Calculated properties

## bismuth telluride, atomically thin sheet, 2L, θ = 180°, Te atop Te
PBE+D3(BJ) results
lattice parameter along the a axis: 4.338 angstrom
mean nearest-neighbor separation: 3.089 angstrom
thickness d from the bottommost to the topmost atom: 18.90 angstrom
centre-to-centre interlayer spacing: 11.33 angstrom

## BaEuCoAgAs<sub>2</sub> (space group Pmm2), 1/1 superlattice
DFT-PBEsol results
magnetic moment: 1.2 μB/atom

## Ga2AlAs3 (space group P3m1)
GFN1-xTB (tight binding) results
atomic volume: 23 Å3/atom

## ZrSnS<sub>2</sub>Se<sub>2</sub> (space group P222<sub>1</sub>), 2/2 superlattice
DFT-PBE results
Sn–neighbour distance averaged over the 4 closest atoms: 2.502 angstrom

## Co<sub>3</sub>Ge<sub>2</sub> (space group P-6m2)
r²SCAN+rVV10 results
near-Fermi-level density of states (DOS, window half-width ≈ 0.4 eV): 0.745 states/eV per atom
spin polarization near the Fermi level: -43.25 %
maximum local spin moment: 1.235 μB

## Ti2TaNbRu4 (space group P4/mmm), 1 + 1 superlattice
DFT-PBE results
near-Fermi-level density of states (DOS, window half-width ≈ 0.4 eV): 0.736 states/eV per atom

## InGaTe<sub>2</sub>, atomically thin sheet, two stacked monolayers, same orientation, tellurium over hollow sites
PBEsol+D4 results
remark: doubtful
electron affinity χ: 3.9 eV

## MnFePtNi (space group R3m)
DFT-PBEsol results
remark: not the ground state
magnetic moment: 1.7 μB/atom

## gallium nitride
DFT-PBE results
atomic volume: 12 Å3/atom
experimental value: volume = 11.52 Å³/atom (diffraction)

## NbS2, sheet
rev-vdW-DF2 results
theoretical bandgap energy: 0.0 eV

## NiPdGe<sub>2</sub> (space group P2<sub>1</sub>/m), 1/1 superlattice
DFT-PBE results
heat of formation: -0.4 eV atom⁻¹

## TaNbAsP (space group Pmn2<sub>1</sub>), 2/2 superlattice
DFT-PBE results
heat of formation: -0.8 eV atom⁻¹